Computed values

GGA-PBEsol gives beta-silver selenide a formation energy from the elements of -0.05 eV/atom. When it is measured, the formation enthalpy is -43 kJ/mol (298 K, thermochemical tables).

DFT-LDA gives MnPt<sub>5</sub> [#65] (remark: doubtful: it includes the strain energy of another functional's geometry) a formation energy from the elements of -0.13 eV/atom.

GGA-PBEsol gives molybdenum diboride [#59] a formation energy from the elements of -0.38 eV/atom. Experiment gives MoB2 (hexagonal, P6/mmm) a formation enthalpy of -96.2 kJ/mol, or -0.332 eV/atom (298 K).

HSE06 hybrid DFT gives Hf<sub>2</sub>TiNbN [#123] a formation energy from the elements of -0.76 eV/atom.

r2SCAN meta-GGA gives HgBeC<sub>4</sub>N<sub>4</sub>S<sub>4</sub> [#82] a formation energy from the elements of -0.09 eV/atom.

GGA-PBEsol gives ScRhAu<sub>4</sub> [#12] a formation energy from the elements of -0.41 eV/atom.

SevenNet-l3i5+D3(BJ) (machine-learned potential) predicts that BaPtAs2O8 [C2/m] has a formation energy from the elements of -1.42 eV/atom.

r²SCAN+rVV10 predicts that SnPbSi2Se6 [P312] has a formation energy from the elements of -0.49 eV/atom.

AM05 predicts that Hg3NI3 [Pm] has a formation energy from the elements of -0.09 eV/atom.

r2SCAN meta-GGA gives yavapaiite-type BaGeP<sub>2</sub>O<sub>8</sub> [#12] a formation energy from the elements of -2.56 eV/atom.

GGA-PBEsol predicts that LaYGe<sub>2</sub> [#38] has a formation energy from the elements of -0.89 eV/atom.

GGA-PBEsol predicts that Mn<sub>2</sub>Sn [#129] (remark: doubtful) has a formation energy from the elements of 0.11 eV/atom.

AM05 gives BaLi<sub>2</sub>AgZn [#107] a formation energy from the elements of -0.09 eV/atom.

vdW-DF3-opt2 gives Ag<sub>2</sub>SiSe<sub>3</sub> [#36] a formation energy from the elements of -0.20 eV/atom.

HSE06 hybrid DFT gives RuSi2 [P4/mmm] a formation energy from the elements of -0.54 eV/atom. In the lab, RuSi2 (phase not stated) shows a formation enthalpy of -16 kcal/mol (298 K).

optB88-vdW gives CrNi3S4 [P-43m] a formation energy from the elements of -0.64 eV/atom.